Calculated properties

## cubic KNa2Sb in Fm-3m, No. 225
PBEsol's harmonic phonons, and in part a learned potential's expansion of a structure that it relaxed and DFT didn't results
ΔEg(ZPR): -78 meV
total band-gap renormalisation at 300 K including zero-point motion: -244 meV
Eg temp. coefficient (near 300 K): -0.688 meV/K

## AcP in Fm-3m
HSEsol results
mean atomic volume: 30.5 A^3/atom

## Ba2CuO2(OH)2 in P21/m
r²SCAN results
formation energy: -1.87 eV/atom

## orthorhombic CaPdSn in Pnma, No. 62
r²SCAN results
net magnetic moment μ: 0.00 Bohr magnetons per atom

## orthorhombic ScHfZr in Pmmn, No. 59
r²SCAN results
mass density: 7.49 g/cm³
signed distance to the hull of all other phases (positive above): 12 meV atom⁻¹
energy of cohesion: 5.36 eV/atom
Fermi-level density of states: 0.86 per eV per atom

## rock-salt InSb in Fm-3m
r²SCAN results
mean atomic volume: 28.2 A^3/atom
experimental value: InSb (F-43m): volume 33.98 Å³/atom (diffraction)

## orthorhombic La6NiSn2 in Immm, No. 71
r²SCAN results
mass density: 6.49 g/cm³
signed distance to the hull of all other phases (positive above): 87 meV atom⁻¹
energy of cohesion: 4.34 eV/atom
Fermi-level density of states: 1.03 per eV per atom

## rhombohedral LaGd4N5 in R-3m, No. 166
r²SCAN results
shear modulus G: 102.1 GPa
Young modulus: 250 GPa

## tetragonal BiCu2O4 in I41/a, No. 88
GGA-PBE results
formation energy: -0.79 eV/atom

## tetragonal Zn2GeTe4 in I-42m, No. 121
HSE results
computed band-gap energy: 1.12 eV

## trigonal NiMn12Cl20F6 in P-3, No. 147
r2SCAN+U results
formation energy: -1.86 eV/atom

## tetragonal Mn6BeB2 in I4/mcm, No. 140
r²SCAN results
mass density: 6.83 g/cm³
signed distance to the hull of all other phases (positive above): 48 meV atom⁻¹
energy of cohesion: 4.15 eV/atom
Fermi-level density of states: 0.61 per eV per atom

## rhombohedral KSrCl3 in R-3, No. 148
r²SCAN results
electronic contribution to the dielectric constant from r2SCAN: 2.34

## trigonal CuMgI3 in P-3m1, No. 164
r2SCAN+rVV10 results
computed band-gap energy: 2.41 eV

## cubic GdMgAg2 in Fm-3m, No. 225
r²SCAN results
bulk modulus: 68 GPa

## tetragonal Na2In2SnS6 in I-42d, No. 122
r2SCAN+rVV10 results
computed direct band gap: 2.43 eV

## Zr2PdAu3Zn2 in P4/nmm
GGA-PBE results
net magnetic moment μ: 0.00 Bohr magnetons per atom

## monoclinic LiBe4AlN4 in P2/c, No. 13
r²SCAN results
mass density: 3.02 g/cm³
signed distance to the hull of all other phases (positive above): 41 meV atom⁻¹
energy of cohesion: 5.15 eV/atom

## hexagonal CsNiBr3 in P63/mmc, No. 194
a test of r2SCAN+U+rVV10's magnetic order (no splitting calculated) results
average altermagnetic splitting ⟨ΔE⟩ from HSE06: 0.000 eV

## BaMnO3 in Pm-3m
r²SCAN results
maximum local magnetic moment: 2.44 Bohr magnetons
magnetization: 0.00 T
energy of the lowest non-ferromagnetic order relative to the ferromagnetic state: -86 meV per magnetic atom
experimental value: BaMnO3 (hexagonal, P63/mmc): ordered moment 3 μB (for Mn, 1.8 K)

## yellow HgI2 in Cmc21, No. 36
vdW-DF3-opt2 results
formation energy: -0.24 eV/atom
experimental value: formation enthalpy -102.9 kJ/mol (yellow, 298 K)

## Zn3Te2I2 in Fmm2
r2SCAN+rVV10 results
mean atomic volume: 31.3 A^3/atom

## cubic CsTcBr3 in Pm-3m, No. 221
HSE results
net magnetic moment μ: 0.00 Bohr magnetons per atom

## tetragonal Cr2TiO6 in P42/mnm, No. 136
GGA-PBE results
net magnetic moment μ: 0.44 Bohr magnetons per atom